First-principles data

Within HSE, orthorhombic InGaAs2 (indium gallium arsenide) (space group Cmmm, #65) is found to have a density of states within about 0.2 eV of the Fermi energy of 0.409 states/eV per atom.
Within SCAN+rVV10, tetragonal CoCu intermetallic (space group P4/nmm, #129) (at a pressure of 10 GPa) is found to have a density of states within about 0.2 eV of the Fermi energy of 0.549 states/eV per atom, an average vF of 4.679 10⁵ m/s, a spin polarization P close to the Fermi level of -49.33 % and a highest spin magnetic moment among all atomic sites of 1.781 Bohr magnetons.
trigonal SrTiV2O8 (strontium titanium vanadium oxide) (space group P-3, #147) (keeping the SrGeV2O8 lattice) was studied in HSEsol, where its calculated Eg^dir equals 4.308 eV.
orthorhombic MgHg2Hf3Ti3Ag3 (space group Cmm2, #35) was studied in r²SCAN, where its mean atomic volume equals 19 A^3/atom.
orthorhombic AgGaSTe (space group Ima2, #46) (at a pressure of 4.5 GPa) was studied in HSE, where its calculated Eg^dir equals 1.400 eV and its hole effective mass mh* harmonically averaged over directions equals 0.621 m0.
Within PET-OMat-S (machine-learned potential), tetragonal CaWMnP2 (calcium tungsten manganese phosphide) (space group I-4m2, #119) (uniaxial strain ∥ [100]: +1%) is found to have a strain energy of 0.304 meV/atom and a stress along the uniaxial loading direction (positive for tension) of 0.465 GPa.
Within r2SCAN+D3(BJ), monoclinic SeTe (space group C2/m, #12) (+2% biaxial strain parallel to (001)) is found to have a mean atomic volume of 31 A^3/atom.
Zn2Sb2O7 (space group C2/m) (+2.4% uniaxial strain along [001], other dimensions held) was studied in HSE, where its mean nearest-neighbour (NN) spacing equals 1.933 angstrom, its shortest Sb–X distance (X in the first shell) equals 1.902 angstrom and its first-shell Sb bond distance (max.) equals 2.015 angstrom.
triclinic C6H11NO2 (space group P-1, #2) (uniaxial strain ∥ [010]: +1%) was studied in rVV10 (remark: doubtful: a label or description may not fit the structure that was computed), where its CBM effective mass equals 2.65 m0.
monoclinic BaSbAs2 (space group C2/m, #12) was studied in MS-B86bl, where its density of states within about 0.2 eV of the Fermi energy equals 0.057 states/eV per atom.
Within LMBJ, SrPbSn2O6 (space group P42/mcm) is found to have a calculated band-gap energy of 3.0 eV.
rhombohedral HfTaC2 (hafnium tantalum carbide) (space group R-3m, #166) was studied in SCAN, where its density of states within about 0.2 eV of the Fermi energy equals 0.271 states/eV per atom and its average vF equals 7.741 10⁵ m/s.
orpiment (diarsenic trisulfide) (space group P21/c, #14) (uniaxial strain ∥ [001]: -3.6%) was studied in HSE06+D3(BJ), where its calculated band-gap energy equals 2.7 eV. As measured, unstrained As2S3 (monoclinic, P21/c) has a band gap of 2.5 eV.
trigonal In5Ga3Se7S (space group P3m1, #156) (+2.4% biaxial strain parallel to (0001)) was studied in HSE06+D3, where its lattice strain Δd/d0 of the (0001) planes equals -1.226 %.
Within HSE, a 2D sheet of SnGeBi4Se8 (remark: doubtful: it includes the strain energy of another functional's geometry) is found to have a formation energy of -0.3 eV per atom.
tetragonal CaPtSb2 (calcium platinum antimonide) (space group P4/nmm, #129) (keeping the CaNiSb2 lattice) was studied in GGA-PBEsol, where its mean nearest-neighbour (NN) spacing equals 2.890 angstrom and its avg. NN distance at the Pt site (4 neighbors) equals 2.678 angstrom.
Within EAM (force field), orthorhombic TiTaCo4Pt2 intermetallic (space group Pmm2, #25) is found to have a mean atomic volume of 14 A^3/atom.
Within GGA-PBEsol, Mg4Sn2S3Se3 (space group Cm) is found to have an avg. NN distance at the Mg site (6 neighbors) of 2.729 angstrom.
Within PET-OMat-S (machine-learned potential), rhombohedral potassium hexafluororuthenate(V) (space group R-3, #148) is found to have a Voigt–Reuss–Hill shear modulus of 6.01 GPa, a polycrystalline Young's modulus (Hill) of 15.96 GPa, an elastic tensor component C11 of 23.94 GPa, an elastic tensor component C12 of 12.99 GPa, an elastic tensor component C13 of 9.06 GPa and an elastic tensor component C33 of 29.06 GPa.
triclinic elemental nitrogen (space group P-1, #2) was studied in r2SCANh, where its calculated Eg^dir equals 8.703 eV. Experiment gives N2 (Pa-3) an optical gap of 8.5 eV (film, 6 K, VUV absorption).
Within MACE-MPA-0 (machine-learned potential), rhombohedral Lu3IrO6 (lutetium iridium oxide) (space group R-3, #148) is found to have a formation energy of -3.0 eV per atom.
Within r2SCAN+rVV10, orthorhombic InB3N2P2 (space group Pmm2, #25) (+1.5% biaxial strain parallel to (010)) is found to have a median optical transition energy of 2.323 eV, a strain energy of 10.90 meV/atom and an average in-plane stress (tensile positive) of 8.186 GPa.
Within PET-OMAD-S (machine-learned potential), orthorhombic TiW2Al6 intermetallic (space group C222, #21) (at a pressure of 12 GPa) is found to have a mean atomic volume of 14 A^3/atom.
Within r²SCAN, wolframite-type nickel tungsten oxide (at a pressure of 4 GPa) is found to have a mean atomic volume of 10 A^3/atom. Measurements on NiWO4 (P2/c) at ambient pressure find a volume of 10.65 Å³/atom (diffraction).
monoclinic SnBiS (tin bismuth sulfide) (space group C2/m, #12) (at a pressure of 1.5 GPa) was studied in vdW-DF-cx, where its density of states within about 0.2 eV of the Fermi energy equals 0.239 states/eV per atom.
Within HSE06+D3, monoclinic arsenic(III) selenide (space group C2/m, #12) (uniaxial strain ∥ [010]: +1%) is found to have a first-shell Se bond distance (max.) of 2.855 angstrom and a mean transverse normal strain of -0.416 %.
Zn3InAlSe6 (space group R3) was studied in LDA (remark: doubtful: it includes the strain energy of another functional's geometry), where its formation energy equals -0.6 eV per atom.
orthorhombic Fe13Ga3 intermetallic (space group Amm2, #38) (at a pressure of 10 GPa) was studied in TASK, where its magnetic moment per atom equals 2.1 Bohr magnetons per atom.
Within AM05, orthorhombic HfTa4Mo intermetallic (space group Amm2, #38) is found to have a calculated band-gap energy of 0.0 eV.
Within LDA, tetragonal Cr4AlGa intermetallic (space group P4/nmm, #129) is found to have a density of states within about 0.4 eV of the Fermi energy of 0.795 states/eV per atom.
Cd2Hg5S7 (space group R3m) was studied in r²SCAN, where its mean atomic volume equals 26 A^3/atom.
Within r²SCAN, tetragonal Cu8Ge (copper germanide) (space group I4/mmm, #139) (-1% biaxial strain parallel to (001)) is found to have a density of states within about 0.2 eV of the Fermi energy of 0.264 states/eV per atom, a strain energy of 1.339 meV/atom and an average in-plane stress (tensile positive) of -1.663 GPa.